DFT results

At the hybrid DFT (HSE06) level, VIrGe (F-43m) shows an E_form of -0.64 eV/atom.
According to a learned potential, at 300 K with vibrations, on a structure that the potential relaxed and DFT didn't, boron nitride (Imm2) has a V(300 K) from an ML potential including phonons of 10.62 Å3/atom. Measurements on BN (F-43m) find a volume of 5.91 Å³/atom (diffraction).